Computed values

Q: What does r²SCANh give for Zn2AlSbN4 (I-4)?
A: The computed E_gap is 2.29 eV.

Q: What does r²SCAN+U give for Cs4Co4O9 (P1, triclinic)?
A: The enthalpy of formation is -1.30 eV atom⁻¹.

Q: What does r²SCAN+U give for Mn2VO6 (P4_2/mnm, tetragonal)?
A: The min(E_non-FM) − EFM is 16 meV per magnetic atom.

Task: estimate the r²SCAN+rVV10 result for PbB2O3F2 (Pc, monoclinic).
Answer: theoretical density 6.49 g/cm³ and cohesive energy 5.84 eV atom⁻¹

Q: What does PBEsol+U+V (U and V by linear response) give for Rb2CoF6 (Fm-3m, cubic) (element: Co)?
A: The highest PBEsol+U+V on-site magnetic moment is 0.87 Bohr magnetons.

Q: What does DFT-r2SCAN give for Re7CoN2 (Pmm2)?
A: The computed E_gap is 0.00 eV.

Experiment gives KN3 (I4/mcm) a volume of 16.62 Å³/atom (diffraction).
Task: estimate the DFT-r2SCAN result for KN3 (R-3m, rhombohedral).
Answer: volume per atom 16.6 Å³/atom

Task: estimate the DFT-r2SCAN result for KHSO4 (Pna2_1, orthorhombic).
Answer: total magnetic moment per atom 0.00 μ_B/atom

Task: estimate the r²SCAN+rVV10 result for Ga4SeS5 (P1, triclinic).
Answer: total magnetic moment per atom 0.00 μ_B/atom

Q: What does r²SCAN+rVV10 give for PbZnOF2 (Cmcm, orthorhombic)?
A: The total magnetic moment per atom is 0.00 μ_B/atom.

Q: What does DFT-r2SCAN give for Li3ZrPd4 (Im-3m, cubic)?
A: The theoretical density is 7.57 g/cm³, the energy relative to competing phases is 59 meV/atom, the cohesive energy is 3.85 eV atom⁻¹ and the density of states at the Fermi level is 0.62 per eV per atom.

Q: What does DFT-r2SCAN give for InGaSiS4 (I-4, tetragonal)?
A: The enthalpy of formation is -0.70 eV atom⁻¹.

Task: estimate the DFT-r2SCAN result for Gd2Ir3Ga (R-3m, rhombohedral).
Answer: maximum atomic magnetic moment μ_max 7.08 Bohr magnetons, μ_0M_s 1.53 T, absolute DOS spin polarization at EF 5 % and min(E_non-FM) − EFM 8 meV per magnetic atom

Task: estimate the a study of an altermagnet's splitting in HSE06 (with r²SCAN's k-mesh correction) result for Li2Co2SnS5 (C2, monoclinic).
Answer: HSE06 mean altermagnetic band splitting 0.055 eV

Q: What does r²SCAN+rVV10 give for (H2POF)(PF3) (P-1, triclinic)?
A: The total magnetic moment per atom is 0.00 μ_B/atom.

Q: What does DFT-PBE give for HfCu (Pm-3m)?
A: The shear modulus G is 34 GPa and the Young's modulus E is 93 GPa.